Formula & Symmetry & Case & Theory & Remark & Result & observed \\
\hline
FeNiCo & Imm2, #44 & - & MACE-MPA-0 (machine-learned potential) & - & G_Hill 72.15 GPa; Hill-averaged Young's modulus 189.9 GPa; isotropic Poisson ratio (VRH) 0.316; longitudinal wave velocity of the polycrystalline aggregate 5.609 km/s; vt (polycrystal) 2.910 km/s; ΘD (elastic) 432.5 K & FeNiCo (alloy, Fm-3m): shear modulus = 65 GPa (isotropic average from single-crystal sound velocities), Young's modulus = 174 GPa (isotropic average from single-crystal sound velocities), Poisson's ratio = 0.34 (isotropic average from single-crystal sound velocities) \\
GaAu₂Ti & Fm3̄m, #225 & - & DFT-PBEsol & - & cell volume per atom 16.3 Å3/atom & - \\
GaNbN₂ & P3m1, #156 & - & MS-PBEl & - & DOS within ~0.2 eV of EF 0.396 states/eV per atom; average vF 3.908 10⁵ m/s & - \\
Pd₂Y₂O₅ & P4₂/m, #84 & - & r²SCAN+D3(BJ)-ATM & - & cell volume per atom 12.4 Å3/atom & - \\
ordered In₀.₅Al₀.₅P & P3m1, #156 & (0001) in-plane biaxial strain of +1.5% & DFT-PBEsol & - & ΔE vs. the undeformed cell 4.966 meV/atom; mean in-plane stress σ∥ (positive = tensile) 2.301 GPa & - \\
RuYLa₂Sr & P4/mmm, #123 & - & DFT-PBEsol & without LO-TO splitting & highest optical phonon frequency at Γ 156 cm^-1 & - \\
ordered Au₂ZrSe₁.₅S₁.₅ & Cm, #8 & - & vdW-DF-cx & doubtful: the gap is so narrow that the bands may be crossed or inverted & computed minimum direct energy gap 0.260 eV & - \\
SrIn4Bi2 & C2/m & - & DFT-PBEsol & - & DOS within ~0.2 eV of EF 0.513 states/eV per atom & - \\
AuAlSe2 & I-42d & - & DFT-HSE06 & - & computed bandgap energy 1.16 eV & - \\
ZnCoPtZr & I4̄m2, #119 & - & DFT-HSE06 & - & bulk modulus B0 153 GPa & - \\
FeSr₂H₆ & Fm3̄m, #225 & - & B3LYP & - & computed bandgap energy 4.02 eV & - \\
HfNb2Pt & P42/mmc & - & MS1 & - & DOS within ~0.2 eV of EF 0.671 states/eV per atom & - \\
Ti3Co & Immm & - & PET-OMat-S (machine-learned potential) & without LO-TO splitting & highest optical phonon frequency at Γ 306 cm^-1 & - \\
ReK₂RbO₄ & I4̄, #82 & - & DFT-PBEsol & - & formation energy from the elements -1.69 eV per atom & - \\
CrMgSr₂O₆ & I4/m, #87 & - & DFT-r2SCAN & - & bulk modulus B0 148 GPa & - \\
NiInF₆ & R3̄, #148 & -1.5% strain applied along the [0001] axis & DFT-r2SCAN & - & cell volume per atom 12.8 Å3/atom & - \\